Computed values

LiMgH3 [#161], sheared by +2.25% between the [11-20] and [1-100] axes by HSE06 => theoretical energy gap 5.09 eV
Hf2Ge [#140], sheared by +3% between the [001] and [110] axes by TASK => theoretical energy gap 0.00 eV [experiment: unstrained Hf2Ge (I4/mcm): band gap 0 eV (metallic, no gap)]
Mg3Ta2NbN6 [#12] by HSE06 => theoretical energy gap 0.00 eV
GaAlSSe2 [#9] by PBE0-1/3 => theoretical energy gap 4.57 eV
ordered Hf0.5Ti0.5S2 [#74] by PBEsol => theoretical energy gap 0.00 eV
ZrPdGa [#187] by WC => theoretical energy gap 0.00 eV
Ca2Os2Ge2C [#12], sheared by +3.6% between the [010] and [001] axes by HISS => theoretical energy gap 0.00 eV
Ta2WSnSe8 [#156] by optB88-vdW => theoretical energy gap 0.00 eV
CuAl7 [P-1] by HISS => theoretical energy gap 0.00 eV
L12 TiIr3 [#221], +1% biaxial strain parallel to (111) by optB88-vdW => theoretical energy gap 0.00 eV
YScBi2O8 [P2] by r2SCAN => theoretical energy gap 1.53 eV
AlBN2 [#6], +1.2% biaxial strain parallel to (100) by DD-PBE0 => theoretical energy gap 3.13 eV
HfNBr [Pmmn] by r²SCAN+D3(BJ) => theoretical energy gap 2.55 eV
Ga3PSb2 [#156], external pressure of 0.5 GPa by HSE06 => theoretical energy gap 0.00 eV
Cs2BaMnBr6 [#164] by r²SCANh => theoretical energy gap 4.27 eV
rocksalt TlBr by DD-r²SCANH => theoretical energy gap 3.59 eV [experiment: TlBr (phase not stated): band gap 2.66 eV (single crystal, 4.2 K, indirect)]
NaInO2 [#166] by PBEsol+U => theoretical energy gap 1.94 eV [experiment: band gap 3.9 eV (rhombohedral delafossite, powder, diffuse reflectance spectroscopy)]
δ-AuSn by BLYP => theoretical energy gap 0.00 eV [experiment: band gap 0 eV (B8_1, a metal, no gap)]
Ca2TeF2 [#139], keeping the Sr2TeF2 lattice by HSE06 => theoretical energy gap 2.19 eV
CaInVF6 [#149], uniaxial [0001] strain of -1.5% by WC (remark: doubtful: the run may have ended in a false, metastable or unconverged electronic or spin state) => theoretical energy gap 0.00 eV
Bi4O7 [#2], +2% biaxial strain parallel to (001) by PBEsol => theoretical energy gap 1.04 eV [experiment: unstrained Bi4O7 (P-1): band gap 1.82 eV (powder, UV-vis diffuse reflectance)]
Cd7Se6Te [#160] by HSE06 => theoretical energy gap 0.82 eV
BiTeF [#186] by HSEsol => theoretical energy gap 1.71 eV
CaAlIn [#139] by LDA => theoretical energy gap 0.00 eV